First-principles data

Experiment gives GaCl2 (Pnna) a volume of 27.92 Å³/atom (diffraction). We ran PBEsol on gallium dichloride [No. 52] and found that its volume per atom is 26.5 A^3/atom.
When Al4P2S3 [P-6m2] is calculated with PBE (remark: without LO-TO splitting), the highest phonon wavenumber at q = 0 (without LO–TO splitting) is 406 cm-1.
When Si3Sn2C [No. 150] is calculated with PBEsol (remark: doubtful), the ⟨ε∞⟩ is 17.56 and the static refractive index n(0) averaged over directions is 4.190.
When v_S (q = 0) in ordered CdS0.5Se0.5 [No. 156] (supercell size: 36 atoms, reference: pure elements) is calculated with PBE+D3(BJ) (remark: doubtful: it includes the strain energy of another functional's geometry), the defect formation enthalpy ΔHf is 3.03 eV.
Measurements on bulk SnO2 (tetragonal, P42/mnm) find a band gap of 3.54 eV (300 K). We ran PBE on tin dioxide(0001) surface [No. 154] (6.3 Å slab) and found that its calculated E_gap is 1.47 eV.
We ran revPBE on TiMoN2(10-10) surface [No. 164] (7.4 Å slab) and found that its workfunction is 3.83 eV.
We ran PET-OMat-S (machine-learned potential) on AlGa5P6 [No. 157] and found that its E_form is -0.45 eV per atom.
We ran PBEsol on Sn_Si (q = 0) (site 4 of 4) in ordered Sn0.2Si0.8C [No. 160] (supercell size: 40 atoms, reference: pure elements) and found that its defect formation enthalpy ΔHf is 2.53 eV.
When sodium tetraiodoaluminate [No. 62] is calculated with r2SCAN, the E_form is -1.20 eV per atom.
When the (10-10) surface of CoAl [R-3m] (6.3 Å film) is calculated with LDA (remark: doubtful), the workfunction is 4.52 eV.
We ran r2SCAN on ordered In0.6Ga0.4As(100) surface [No. 44] (4.2 Å slab) and found that its γ_surf is 0.49 J/m².
When Sb_Ge in ordered Sn0.5Ge0.25Si0.25O2 [No. 3] (1 out of 4) is calculated with AM05 (remark: doubtful: it includes the strain energy of another functional's geometry), the substitution energy is 1.99 eV.